DFT results

With rev-vdW-DF2, we obtain for Mo3ReS8 (No. 25) ((010) plane strained biaxially by +1.6%) an average volume per atom of 18.2 Å^3/atom.

Calculations on Ba2TiTaO6 (No. 123) ((100) plane strained biaxially by +2.4%) with MACE-MPA-0 (machine-learned potential) yield an average volume per atom of 14.3 Å^3/atom.

As measured, unstrained MoN (P63mc) has a volume of 10.01 Å³/atom (diffraction). With LDA, we obtain for delta2-MoN (ε_[1-100] = -1%, uniaxial) an average volume per atom of 9.6 Å^3/atom.

Calculations on Sn3GeSi8 (No. 8) (ε_[010] = +1%, uniaxial) with GGA-PBEsol yield an average volume per atom of 23.6 Å^3/atom.

Calculations on Na2Fe2B2O7 (No. 163) with PBE+U yield an average volume per atom of 13.2 Å^3/atom.

With PET-OMAD-S (machine-learned potential), we obtain for ordered Al0.75In0.25P (No. 215) (ε_[001] = -1%, uniaxial) an average volume per atom of 21.5 Å^3/atom.

With PBE+D3(BJ), we obtain for ordered HfS1.25Te0.75 (No. 6) an average volume per atom of 24.6 Å^3/atom.

With LDA, we obtain for Pb3C2Ge (P3m1) (at 3 GPa) an average volume per atom of 20.6 Å^3/atom.